## ordered MnSe0.5Te0.5 (space group R-3m), shear strain of +1.2% between the [11-20] and [1-100] directions
PET-OMat-S (machine-learned potential) results
strain energy: 0.236 meV atom⁻¹
shear stress: 0.298 GPa

## W2MoN3 (tungsten molybdenum nitride) (space group Amm2), biaxial ε∥ = -1.5%, (010) plane
MACE-MPA-0 (machine-learned potential) results
volume: 9.7 Å³ per atom

## MoZrSe4 (space group P-6m2)
rev-vdW-DF2 results
volume: 22.7 Å³ per atom

## Ga3V3N8 (gallium vanadium nitride) (space group P-6)
PET-OMAD-S (machine-learned potential) results
C44: 34.64 GPa

## corundum-type In2O3 (space group R-3c), +1.5% [11-20] uniaxial strain
DFT (PBEsol) results
mean ε_trans: -0.532 %

## CdSSnTe (space group P3m1), in the CdHgSTe lattice
DFT (PBE) results
calculated electronic band gap: 0.00 eV

## GeSi4 (space group R-3m), +0.75% uniaxial strain along [1-100]
Tersoff (force field) results
strain energy: 0.525 meV atom⁻¹
uniaxial stress σ (positive in tension): 1.077 GPa

## CaCu2Si2 (calcium copper silicide) (space group I4/mmm), external pressure of 4 GPa
DFT (LDA) results
relative volume change: -3.324 %

## TaN (tantalum nitride) (space group P6_3/mmc)
MACE-MPA-0 (machine-learned potential) results
compression modulus: 340 GPa
experiment: TaN (P-6m2): bulk modulus = 351 GPa (powder, in situ high-pressure X-ray diffraction)

## LaMn2Ge2 (lanthanum manganese germanide) (space group I4/mmm), biaxial ε∥ = -4.5%, (001) plane
DFT (PBE) results
electronic DOS in a window of about ±0.2 eV centered on the Fermi energy: 0.634 states/eV per atom
degree of spin polarisation around EF: -9.65 %
max. atomic spin moment ms: 2.145 μB
strain energy: 40.35 meV atom⁻¹
mean in-plane stress (negative in compression): -7.502 GPa
experiment: unstrained LaMn2Ge2 (I4/mmm): ordered moment = 3 μB (for Mn, 2 K, neutron diffraction)

## YBCO (YBa2Cu3O7), -1.5% biaxial strain in the (010) plane
DFT (PBEsol) results
volume: 12.7 Å³ per atom
experiment: unstrained YBa2Cu3O7 (Pmmm): volume = 13.30 Å³/atom (diffraction)

## GeO6SrTi2 (space group P4/mmm), external pressure of 2 GPa
DFT (PBEsol) results
remark: doubtful
reciprocal of the direction-averaged inverse hole effective mass: 1.262 m₀